Simulation summary

compound; space group; system; measured; functional; remark; result
Cu₅ZnSe; P4/mmm, no. 123; -; -; DFT-PBEsol; -; average volume per atom 13.4 Å^3/atom
CaMgPd₂Ge₂; P3̄m1, no. 164; -; -; HISS; -; DOS near E_F (about ±0.2 eV) 0.363 states/eV per atom
BaCaMg₂In₂; P3̄m1, no. 164; -; -; LAK; -; DOS near E_F (about ±0.2 eV) 0.553 states/eV per atom
WRuCoNi; Pmmm, no. 47; +1% biaxial strain in the (001) plane; -; DFT-r2SCAN; without LO-TO splitting; highest phonon wavenumber at q = 0 (without LO–TO splitting) 265 cm-1
Mg₂Zn₂STe₃; Pmm2, no. 25; -; -; r²SCAN-L; -; average volume per atom 28.1 Å^3/atom
BaPbW2O6; Fm-3m; -; -; AM05; -; average volume per atom 12.8 Å^3/atom
Cd₂HgZnTe₄; P3m1, no. 156; -; -; DFT-r2SCAN; without LO-TO splitting; highest phonon wavenumber at q = 0 (without LO–TO splitting) 177 cm-1
K5Li3O4; P-43m; -; -; DFT-HSE06; doubtful: the cell and its end members may not have kept one structure; energy of mixing ΔE_mix (reference states: Li₂O and K₂O, both in space group Fm3̄m) 346.8 meV per atom
Ca₂Ti₂SnSiO₁₀; C2, no. 5; -; -; HSE06+BSE; -; "binding energy of the first direct exciton 0.761 eV; E_opt (first bright exciton) 3.662 eV; real part of the complex refractive index at 589 nm with excitonic effects 2.213"
SrCO₃; R3m, no. 160; +2% uniaxial strain along [1-100], other dimensions held; -; DFT-HSE06; -; minimum optical phonon frequency ω_min at the Γ point (imaginary modes negative) 66.79 cm-1
LiCo₂GaSe₄; I4̄2m, no. 121; -; -; ωB97X; -; "calculated smallest direct gap 7.838 eV; largest local magnetic moment (spin contribution) 2.548 Bohr magnetons"
Pt; Cmcm, no. 63; -; Pt (Fm-3m): volume = 15.09 Å³/atom (diffraction); PET-OMAD-S (machine-learned potential); -; average volume per atom 15.1 Å^3/atom
Sc₂SbS; P6̄m2, no. 187; -; -; DFT (LDA); -; enthalpy of formation -1.53 eV per atom
Rb₂NaInBr₄; P2/m, no. 10; -; -; HSE06+BSE; -; real part of the complex refractive index at 589 nm with excitonic effects 2.138
HgCd₃SSe₃; Cm, no. 8; -; -; DFT-HSE06; -; max. Γ phonon freq. (computed cell) 259.8 cm-1
2H-SnS₂; P3̄m1, no. 164; -; -; rev-vdW-DF2; -; average volume per atom 23.1 Å^3/atom
FrK₄Br₅; Immm, no. 71; +2.4% uniaxial strain along [010]; -; DFT-PBEsol; -; "ΔE vs. the undeformed cell 1.893 meV per atom; uniaxial stress (tension positive) 0.629 GPa"
OsSn; P2₁3, no. 198; -; -; DFT-PBEsol; -; average volume per atom 17.2 Å^3/atom
ZrTiSi4; C2/m; -; -; DFT-r2SCAN; -; average volume per atom 15.3 Å^3/atom
Ca₃BeN₂O; P4/mmm, no. 123; -; -; rSCAN; -; enthalpy of formation -1.77 eV per atom
KAlS3; Cmc21; -; -; PET-OMAD-S (machine-learned potential); -; minimum optical phonon frequency ω_min at the Γ point (imaginary modes negative) -88.98 cm-1
AgAuIn₂Se₄; I4̄, no. 82; -; -; HISS; -; conduction-band effective mass 0.08 m_e
ZnWO4; P2/c; -; refractive index = 2.19 (single crystal, at 633 nm); G0W0+BSE; -; "binding energy of the first direct exciton 0.395 eV; E_opt (first bright exciton) 4.574 eV; real part of the complex refractive index at 589 nm with excitonic effects 2.286"
CsK₂F₃; P3̄m1, no. 164; -; -; PET-MAD-S 1.6+D3(BJ) (machine-learned potential); -; "isotropic shear modulus μ (Hill approximation) 15.02 GPa; VRH Young's modulus 39.16 GPa; elastic modulus C11 53.49 GPa; elastic modulus C12 21.01 GPa; elastic modulus C13 26.42 GPa; elastic modulus C33 44.82 GPa"